Simulation summary

Within DFT-r2SCAN, CoTiLiGe (F-43m) is found to have a volume of 12.1 Å³/atom.
Ta23CuN12 (Pm) (no spin) was studied in DFT-r2SCAN, where its volume equals 13.2 Å³/atom.
ordered In0.5Al0.5Cl2 (I41/a) was studied in DFT-r2SCAN, where its volume equals 29.4 Å³/atom. Experiment gives In0.5Al0.5Cl2 (Pnma) a volume of 29.78 Å³/atom (298 K, diffraction).
Within DFT-HSE06, InNaSi2P4 (I-4) is found to have a volume of 21.7 Å³/atom.
Ti4P3 (I-43d) was studied in DFT-r2SCAN, where its volume equals 14.5 Å³/atom. When Ti4P3 (I-43d) is measured, the volume is 14.65 Å³/atom (diffraction).
Within DFT-r2SCAN, TiSi3C4 (R3m) is found to have a volume of 10.5 Å³/atom.
Within DFT-r2SCAN, Pd2Co (P-3m1) is found to have a volume of 13.8 Å³/atom.
Within r2SCAN+rVV10, Ga12SbAs2P9 (Cm) is found to have a volume of 21.1 Å³/atom.